DFT results

TiGe4O10 [P-1] was studied in TASK, where its calculated excess of the least direct gap over the band gap in TASK equals 0.13 eV.
Measurements on Cu2MgSiSe4 (Pmn21) find a volume of 21.98 Å³/atom (293 K, diffraction). Within HSE06 hybrid DFT, Cu2MgSiSe4 [Pmn21] is found to have a volume of 22.3 Å³/atom.
tetragonal Ba7SrTi8O24 [I4mm] was studied in HSE06 hybrid DFT, where its volume equals 12.8 Å³/atom.
Within r2SCAN+rVV10, for the best-conducting or the mean polarisation, NiAs-type scandium monotelluride (remark: above a zero of ε1 at 2.02 eV that is too damped to count) is found to have an energy of the lowest plasmon for the best-conducting or the mean polarisation of 7.66 eV.
Within HSE06 hybrid DFT, Gd2HgO4 [C2/m] is found to have a free path beyond which half of the heat is carried at 300 K by the Boltzmann equation in HSE06 of 51.5 nm and a share of the heat-carrying phonons' scattering that is by four-phonon collisions at 300 K by the Boltzmann equation in HSE06 of 6.8 %.
TlZnGaO4 [R3m] was studied in evGW0 from r2SCAN, where its least direct gap by evGW0 equals 2.34 eV.
Within r2SCAN meta-GGA, ZrTiZn2 [Fm-3m] is found to have a density of 6.66 g/cm³, an energy above competing phases of 31 meV/atom, a cohesive energy of 3.59 eV/atom and a states at Fermi level of 0.22 per eV per atom.
Within r2SCAN meta-GGA, rhombohedral Y4N3 [R-3m] is found to have a volume of 17.4 Å³/atom.
Within r2SCAN+rVV10, hexagonal SrNi2Si [P6_3/mmc] is found to have a shear modulus of 40 GPa and a Young's modulus of 103 GPa.
In the lab, Cu3Au (Pm-3m) shows a bulk modulus of 152 GPa. Within r2SCAN meta-GGA, L12 Cu3Au [Pm-3m] is found to have a bulk modulus of 161 GPa.
hexagonal BaTh3As4 [P6_3/mmc] was studied in r2SCAN with the coupling to phonons, where its Sommerfeld coefficient γ in r2SCAN equals 9.74 mJ/(mol K²).
orthorhombic AgCdAlTe3 [C222_1] was studied in r2SCAN, on the structure from HSEsol, of the electrons alone, at long wavelengths, where its refractive index in r2SCAN equals 2.750 and its birefringence in r2SCAN equals 0.027.
ZnSiAsP [I212121] was studied in perturbation theory (r2SCAN), where its electronic permittivity, as AMSET was given it equals 10.2.
orthorhombic disilver sulfide [Cmcm] was studied in an optimally tuned hybrid (PBE-based, with a spin-orbit correction), where its calculated excess of the least direct gap over the band gap, by the optimally tuned hybrid equals 0.41 eV.
orthorhombic NaSn3Se4 [Cmmm] was studied in r2SCAN+rVV10, where its bulk modulus equals 52 GPa.
Within r2SCAN+rVV10, hexagonal YZnSn [P6_3/mmc] is found to have a spin polarisation of the current, negative for the minority spin of 0.00 %, a root-mean-square Fermi velocity of 5.38 10⁵ m/s, a lowest plasma frequency of any direction of 1.74 eV, a resistivity times mean free path of 53.1 10⁻¹⁶ Ω m², a resistivity times mean free path, along the best axis of 44.6 10⁻¹⁶ Ω m² and a resistivity times mean free path, along the worst axis of 85.7 10⁻¹⁶ Ω m².